First-principles data

| Compound | Symmetry | System | Theory | Result | experiment |
|---|---|---|---|---|---|
| hexagonal Zr₄C₃Si | #194 | - | PBEsol | min. optical phonon freq. at Γ (imag. as negative) 56.10 cm^-1 | - |
| monoclinic LaYCo₄P₄ | #12 | biaxial ε_∥ = +1%, (001) plane | PBE | density of electronic states g(E) within roughly 0.2 eV on either side of the Fermi level 0.454 states/eV per atom; spin polarization near E_F 4.05 %; max. atomic spin moment m_s 0.765 μB; strain energy per atom 2.275 meV per atom; half-trace of the in-plane stress tensor (compression negative) 2.595 GPa | - |
| Co3NiSi8 | C2/m | +2.4% biaxial strain in the (100) plane, other dimensions held | optB88-vdW | calculated energy gap 0.00 eV | - |
| SrMnO3 | Pm-3m | - | PET-OMat-S (machine-learned potential) | atomic volume 11.7 Å^3/atom | SrMnO3 (P63/mmc): volume 11.64 Å³/atom (diffraction) |
| rhombohedral Li₇BiO₆ | #146 | with the lattice vectors of Li₇TaO₆ | HSEsol | calculated energy gap 3.82 eV | - |
| tetragonal YSc₂GaN₄ | #119 | - | PBEsol | formation energy from the elements -1.43 eV atom⁻¹ | - |
| Sn5C3Ge2 | R3m | - | LDA | mass per unit volume 6.873 g/cc; mean distance to the closest neighbouring atom 2.200 Å; a-axis lattice constant 3.247 Å; lattice constant c 61.52 Å; average Sn-site bond length (first coordination sphere) 2.916 Å | - |
| trigonal ScAu₂MnO₄ | #164 | - | r2SCAN | magnetic moment 0.50 Bohr magnetons per atom | - |